Simulation summary

* β-indium monoselenide, Au_Se, sublattice concentration 1/16: HSE06+D3(BJ) (remark: doubtful) theoretical largest gap near E_F 0.861 eV, total magnetic moment per cell 0.500 μB, largest local magnetic moment (spin contribution) 0.050 μB [lab value: undoped InSe (P63/mmc): band gap 1.34 eV (12 K, photoluminescence)]
* Sc4In3AlN8 in R3m, rhombohedral, Hf_Sc (site 1 of 4), 25% Hf substitution: DFT-HSE06 (remark: doubtful: the k-mesh, or the interpolation on it, may be too coarse) theoretical largest gap near E_F 1.142 eV
* Al7As6Sb in Cm, monoclinic: DFT-HSE06 theoretical largest gap near E_F 1.688 eV, theoretical ε(lowest unoccupied) − ε(highest occupied) 1.688 eV
* YLuNb2O8 in P2, monoclinic: DFT-HSE06 theoretical largest gap near E_F 4.969 eV, theoretical ε(lowest unoccupied) − ε(highest occupied) 4.969 eV
* BaPdNiO4 in Imma, orthorhombic: HSEsol theoretical largest gap near E_F 2.076 eV, theoretical ε(lowest unoccupied) − ε(highest occupied) 2.076 eV, largest local magnetic moment (spin contribution) 1.720 μB
* Sc2GeSe4 in R3m, rhombohedral, V_Se[0] (site 4 of 4), 28 atoms per supercell: HSE12 theoretical largest gap near E_F 0.701 eV, theoretical ε(lowest unoccupied) − ε(highest occupied) 0.701 eV
* CsKO2 in C2/c, Ba substituting for K, 1 in 8: SCAN+rVV10 theoretical largest gap near E_F 2.007 eV, theoretical ε(lowest unoccupied) − ε(highest occupied) 0.000 eV
* Cu2HgSiSe2Te2 in C2, monoclinic, Br_Te, sublattice concentration 1/8: DFT-HSE06 theoretical largest gap near E_F 0.760 eV, theoretical ε(lowest unoccupied) − ε(highest occupied) 0.000 eV